CsAu2Sb [R-3m] by DFT-r2SCAN → average volume per atom 43.8 A^3/atom
kusachiite (Bi2CuO4) by DFT-r2SCAN → average volume per atom 15.1 A^3/atom; vs measured: volume = 14.90 Å³/atom (diffraction)
Rb3Au3Bi2 [R-3m, No. 166] by r2SCAN+rVV10 → average volume per atom 33.0 A^3/atom
Co2Sc3F15 [P2/m, No. 10] by r2SCAN+U → average volume per atom 16.0 A^3/atom